In the lab, AlAs (F-43m) shows a volume of 22.67 Å³/atom (diffraction). According to rVV10, wurtzite AlAs (space group P63mc) has a V/N of 23.9 Å³ per atom. At the HSE03 level, Cu<sub>8</sub>InSn<sub>2</sub> (space group C2/m, monoclinic) shows a V/N of 14.9 Å³ per atom. At the SevenNet-l3i5 (machine-learned potential) level, Lu5Se4O (space group I4/mmm) shows a V/N of 20.9 Å³ per atom. According to DFT (PBEsol), Zr<sub>2</sub>Ti<sub>5</sub>C<sub>3</sub>N<sub>4</sub> (space group R3m, rhombohedral) (-1.2% biaxial strain in the (0001) plane) has a V/N of 10.2 Å³ per atom. According to DFT (PBEsol), Ag8Ga (space group I4/mmm) has a V/N of 16.5 Å³ per atom. As measured, unstrained Ba3SrNb2O9 (P63/mmc) has a volume of 16.33 Å³/atom (diffraction). According to SevenNet-l3i5 (machine-learned potential), Ba<sub>3</sub>SrNb<sub>2</sub>O<sub>9</sub> (space group P6<sub>3</sub>/mmc, hexagonal) (+1% biaxial strain in the (0001) plane) has a V/N of 17.5 Å³ per atom. As measured, unstrained GeO2 (P42/mnm) has a volume of 9.20 Å³/atom (diffraction). At the SevenNet-0 (machine-learned potential) level, α-PbO2-type GeO<sub>2</sub> (-2% biaxial strain in the (010) plane) shows a V/N of 9.3 Å³ per atom. At the PET-OMAD-S (machine-learned potential) level, ScCu<sub>2</sub>Zn (space group P4/mmm, tetragonal) (P4/mmm order with 33% unlike pairs) shows a V/N of 14.4 Å³ per atom. At the PET-MAD-S 1.6 (machine-learned potential) level, ScRhIn<sub>5</sub> (space group P4/mmm, tetragonal) shows a V/N of 21.8 Å³ per atom. According to SCAN, Mn<sub>3</sub>Sn<sub>2</sub>Se<sub>2</sub> (space group R-3m, rhombohedral) (remark: doubtful: it relaxed to a cell whose proportions differ from the given one's by over 8%) has a V/N of 20.2 Å³ per atom. As measured, GeS (Pnma) has a volume of 20.48 Å³/atom (diffraction). At the DFT-LDA level, rock-salt GeS (space group Fm-3m) shows a V/N of 18.5 Å³ per atom. At the PET-MAD-S 1.6 (machine-learned potential) level, CaGeTe<sub>2</sub> (space group P4/mmm, tetragonal) shows a V/N of 30.0 Å³ per atom. According to PET-OMAD-S (machine-learned potential), CuGa2PSe2 (space group I-4m2) has a V/N of 21.0 Å³ per atom. At the r²SCAN+D3(BJ) level, TiGeSeTe<sub>3</sub> (space group Cmc2<sub>1</sub>, orthorhombic) shows a V/N of 27.3 Å³ per atom. At the DFT (PBEsol) level, CsKMnCl<sub>4</sub>Br<sub>2</sub> (space group I-4m2, tetragonal) shows a V/N of 28.1 Å³ per atom. According to DFT-LDA, Au5Al2 (space group I4/mmm) (at 2.5 GPa) (remark: doubtful: it relaxed to a cell whose proportions differ from the given one's by over 8%) has a V/N of 15.8 Å³ per atom. According to HISS, MoPt2Cd (space group P4/mmm) has a V/N of 15.8 Å³ per atom. According to DFT (PBEsol), Chevrel-phase NpMo6Se8 (space group R-3) (+1.5% biaxial strain in the (0001) plane) has a V/N of 19.9 Å³ per atom. According to r2SCAN meta-GGA, SrPtCuGa<sub>2</sub> (space group P4/nmm, tetragonal) (+0.5% biaxial strain in the (001) plane) has a V/N of 19.4 Å³ per atom. According to HSE06 hybrid DFT, MgIn<sub>3</sub> (space group Pm-3m, cubic) has a V/N of 24.3 Å³ per atom. At the DFT-LDA level, La<sub>2</sub>Ni<sub>2</sub>In (space group P4/mbm, tetragonal) (+3.6% biaxial strain in the (100) plane) shows a V/N of 21.7 Å³ per atom. According to HSE06 hybrid DFT, Cd<sub>2</sub>OSe (space group I-42d, tetragonal) (at 2 GPa) has a V/N of 21.2 Å³ per atom. At the PET-MAD-S 1.6 (machine-learned potential) level, TlLiZnS<sub>2</sub> (space group I-4m2, tetragonal) shows a V/N of 20.8 Å³ per atom. At the WC level, CsLiZnTe<sub>2</sub> (space group I-4m2, tetragonal) shows a V/N of 30.1 Å³ per atom.